{"formula": "CsCl-type CsI", "sg": "Pm-3m", "xc": "DFT-PBEsol", "bulk modulus [GPa]": 13, "expt.": "bulk modulus 12.47 GPa (CsCl structure, Murnaghan fit to 45 kbar, piston displacement compression)"}
{"formula": "fcc copper", "xc": "DFT-PBE", "density of states within about 0.2 eV of the Fermi level [states/eV per atom]": 0.308, "mean Fermi velocity [10⁵ m/s]": 10.77}
{"formula": "Ga2TeSe", "case": "ultrathin sheet", "xc": "DFT-PBEsol", "remark": "without LO-TO splitting", "highest zone-center phonon frequency [cm-1]": 297}
{"formula": "tetragonal Na2CaH2Cl2", "sg": "P4/mmm", "xc": "r2SCAN+rVV10", "formation energy [eV/atom]": -1.29}
{"formula": "rhombohedral In3AlAsSb3", "sg": "R3m", "xc": "DFT-PBEsol", "formation energy [eV/atom]": -0.02}
{"formula": "Zr3Ti2N5", "sg": "C2/m", "case": "-3% biaxial strain in the (100) plane", "xc": "DFT-PBE", "volume [Å³/atom]": 10.7}
{"formula": "Al2AsSb", "sg": "P-4m2", "xc": "DFT (LDA)", "volume [Å³/atom]": 25.3}
{"formula": "monoclinic Mg5ZnO6", "sg": "C2/m", "case": "+2% equibiaxial strain in (001)", "xc": "rigid-ion Morse (force field)", "volume [Å³/atom]": 9.7}
{"formula": "cubic Sc2Co21B6", "sg": "Fm-3m", "xc": "DFT-PBE", "lattice constant a [Å]": 10.54, "expt.": "a = 10.542 Å (W2Cr21B6 type (tau))"}
{"formula": "monoclinic SnGeSiSe6", "sg": "Cc", "xc": "HSE06@PBE", "computed band gap [eV]": 2.05}
{"formula": "tetragonal Al2NP", "sg": "P-4m2", "xc": "DFT-PBEsol", "density of states within about 0.2 eV of the Fermi level [states/eV per atom]": 0.101, "shear modulus (Hill average) [GPa]": 58.66, "Young's modulus (Hill average) [GPa]": 152.1, "elastic constant C11 [GPa]": 195.3, "elastic constant C12 [GPa]": 80.47, "elastic constant C13 [GPa]": 102.8}
{"formula": "alpha-germanium monosulfide", "xc": "DFT-HSE06", "computed band gap [eV]": 1.40, "expt.": "band gap 1.6 eV"}
{"formula": "rhombohedral gallium sesquisulfide", "sg": "R-3c", "xc": "PET-OMat-S (machine-learned potential)", "lowest optical phonon at the zone centre (negative if imaginary) [cm⁻¹]": 61.35}
{"formula": "Li7TaO6", "sg": "R3", "xc": "r2SCAN+SOC", "computed band gap [eV]": 4.95}
{"formula": "monoclinic Zn3N2O8", "sg": "P2_1/c", "xc": "DFT-PBEsol", "hole mass (harmonic mean over directions) [m_e]": 1.762}
{"formula": "HfO2", "sg": "P6222", "xc": "DFT-r2SCAN", "density [g/cm³]": 4.785, "mean distance to the nearest neighbour [Å]": 1.937, "lattice constant a [Å]": 6.130, "lattice constant c [Å]": 6.734, "shortest distance from Hf to another atom [Å]": 1.937, "expt.": "HfO2 (tetragonal, P42/nmc): density 10.01 g/cm³ (high-temperature phase)"}
{"formula": "tetragonal NBT", "sg": "P4mm", "case": "(001)-plane biaxial strain: +1.5%, cell clamped out of plane", "xc": "DFT (LDA)", "energy relative to the unstrained cell [meV/atom]": 5.094, "mean in-plane stress, positive in tension [GPa]": 4.949}
{"formula": "tetragonal GeSiO4", "sg": "I4_1md", "case": "+2.25% axial strain in the [001] direction", "xc": "WC", "hole mass (harmonic mean over directions) [m_e]": 1.228}
{"formula": "cubic lead hafnate", "xc": "DFT (LDA)", "remark": "without LO-TO splitting", "highest zone-center phonon frequency [cm-1]": 604}
{"formula": "orthorhombic VNiZn", "sg": "Imm2", "case": "keeping the VNiAg lattice", "xc": "DFT-PBEsol", "density of states at the Fermi level [states/eV per atom]": 1.190, "mean Fermi velocity [10⁵ m/s]": 2.184, "spin polarisation near the Fermi level [%]": 0.85}
{"formula": "cubic gold", "sg": "Fm-3m", "xc": "DFT-r2SCAN", "volume [Å³/atom]": 17.6, "expt.": "volume 16.96 Å³/atom (diffraction)"}
{"formula": "monoclinic GeSi2N4", "sg": "P2_1/m", "case": "+1.6% axial strain in the [001] direction", "xc": "GFN1-xTB (tight binding)", "mean electron effective mass [m_e]": 0.91}
{"formula": "CuO", "sg": "P42/mmc", "case": "+0.5% biaxial strain in the (001) plane", "xc": "PET-OMat-S (machine-learned potential)", "lowest optical phonon at the zone centre (negative if imaginary) [cm⁻¹]": 166.5}
{"formula": "PbZnTe2", "sg": "R-3m", "case": "on the lattice of SnZnTe2", "xc": "DFT-PBE", "density of states within about 0.2 eV of the Fermi level [states/eV per atom]": 0.188, "mean Fermi velocity [10⁵ m/s]": 5.863}
{"formula": "monoclinic InGaAl2N4", "sg": "Cm", "case": "-0.8% equibiaxial strain in (001)", "xc": "DFT-PBE", "lattice constant a [Å]": 11.85, "lattice constant b [Å]": 3.226, "lattice constant c [Å]": 5.672, "density [g/cm³]": 5.074, "mean distance to the nearest neighbour [Å]": 1.938, "shortest distance from Al to its first shell of neighbours [Å]": 1.876}
{"formula": "tetragonal CSi3", "sg": "P-4m2", "xc": "GFN1-xTB (tight binding)", "elastic constant C44 [GPa]": 89.36, "Poisson's ratio (Hill average)": 0.278, "Vickers hardness (empirical estimate) [GPa]": 10.16, "longitudinal speed of sound in a polycrystal [km/s]": 9.368, "transverse speed of sound in a polycrystal [km/s]": 5.196, "elastic Debye temperature [K]": 683.3}
{"formula": "sulvanite-type Cu3TaSe4", "sg": "P-43m", "xc": "DFT-PBE", "density [g/cm³]": 6.044, "mean distance to the nearest neighbour [Å]": 2.466, "lattice constant a [Å]": 5.738, "mean distance from the Se site to its 4 nearest neighbours [Å]": 2.473, "expt.": "a = 5.662 Å (powder, X-ray diffraction)"}
{"formula": "orthorhombic InAuO", "sg": "Cmme", "xc": "MACE-MPA-0 (machine-learned potential)", "highest zone-centre vibration of the computed cell [cm⁻¹]": 542.9}
{"formula": "tetragonal InGa2N3", "sg": "I-4m2", "xc": "r2SCAN+D3(BJ)", "hole mass (harmonic mean over directions) [m_e]": 0.278}
{"formula": "W2S3Se", "case": "ultrathin sheet", "xc": "DFT-PBE", "remark": "doubtful", "ionization energy [eV]": 5.73}
{"formula": "monoclinic TiPtS4", "sg": "P2/m", "xc": "PBE+D3(BJ)", "remark": "without LO-TO splitting", "highest zone-center phonon frequency [cm-1]": 342}
{"formula": "monoclinic Rb12IClBr10", "sg": "C2/m", "xc": "DFT-r2SCAN", "mean electron effective mass [m_e]": 0.33}